r2SCAN predicts that hexagonal Nb$_5$CuSn$_3$ in P6$_3$/mcm has a mean atomic volume of 18.3 Å3/atom.
r2SCAN+rVV10 predicts that orthorhombic Sr$_3$TiO$_5$ in Pmmn (no spin) has a mean atomic volume of 14.5 Å3/atom.
r2SCAN gives rhombohedral UNbC$_2$ in R$\bar{3}$m (no spin) a mean atomic volume of 12.9 Å3/atom.
r2SCAN predicts that KB6 in Pm-3m has a mean atomic volume of 10.7 Å3/atom.
r2SCAN predicts that tetragonal LiIr$_2$O$_6$ in P4$_2$/mnm has a mean atomic volume of 10.3 Å3/atom.
r2SCAN+U gives LiMnFeO4 in Imma a mean atomic volume of 10.1 Å3/atom.
r2SCAN predicts that tetragonal Ag$_2$GaBS$_4$ in I$\bar{4}$ has a mean atomic volume of 18.8 Å3/atom.
r2SCAN predicts that rhombohedral TeO$_3$ in R$\bar{3}$c has a mean atomic volume of 11.5 Å3/atom. As measured, it has a volume of 11.27 Å³/atom (diffraction).
r2SCAN+rVV10 predicts that Ag₂CuTaTe₄ in P-42m has a mean atomic volume of 29.8 Å3/atom.
r2SCAN gives double perovskite Eu$_2$HoTaO$_6$ a mean atomic volume of 13.8 Å3/atom.
r2SCAN predicts that monoclinic Sc$_3$IrC$_4$ in C2/m has a mean atomic volume of 11.6 Å3/atom. Experimentally, it has a volume of 11.57 Å³/atom (diffraction).
HSE06 gives wurtz-stannite Cu$_2$HgSiS$_4$ a mean atomic volume of 19.5 Å3/atom.
r2SCAN predicts that AgHg4 in Im-3m has a mean atomic volume of 27.4 Å3/atom.
r2SCAN+U gives monoclinic CaLaCrMoO$_6$ in Pc a mean atomic volume of 12.0 Å3/atom.
r2SCAN gives monoclinic BiPO$_4$ in P2$_1$/m a mean atomic volume of 13.6 Å3/atom. In experiments on BiPO4 (P21/m), the volume is 13.44 Å³/atom (diffraction).
r2SCAN predicts that cubic Mn$_{12}$Fe$_{17}$ in I$\bar{4}$3m has a mean atomic volume of 12.4 Å3/atom.